Calculated properties

According to PBE0, In1 Li1 S2 [#33] (based on the r2SCAN crystal structure) has a calculated smallest direct band-gap energy E_g,dir of 4.00 eV. When it is measured, the band gap is 3.57 eV (orthorhombic wurtzite-type (beta-NaFeO2 type), single crystal, 300 K, optical absorption edge). At the r²SCANh level, Li2WO4-I shows a calculated smallest direct band-gap energy E_g,dir of 6.64 eV. According to BEEF-vdW, spinel ZnGa2O4 has a calculated smallest direct band-gap energy E_g,dir of 2.52 eV. At the HSEsol level, Br2 Ti1 [#164] shows a calculated smallest direct band-gap energy E_g,dir of 2.52 eV. According to LC-ωPBE, spinel CdFe2O4 [Fd-3m] (on the r2SCAN+U structure) has a calculated smallest direct band-gap energy E_g,dir of 8.81 eV. Experimentally, CdFe2O4 (alloy, Fd-3m) has a smallest direct gap of 2.1 eV (film, 130 nm, optical absorption). According to HSE06+D3, B2 Ca1 O8 Si2 [#62] has a calculated smallest direct band-gap energy E_g,dir of 7.78 eV. At the HSE06+D3 level, CsCdInTe3 [C2/c] (remark: it relaxed far from the starting structure) shows a calculated smallest direct band-gap energy E_g,dir of 2.17 eV. When it is measured, the band gap is 1.78 eV (monoclinic). According to LAK, rock-salt CaTe [#225] (using the r2SCAN-rVV10 relaxed structure) has a calculated smallest direct band-gap energy E_g,dir of 3.18 eV.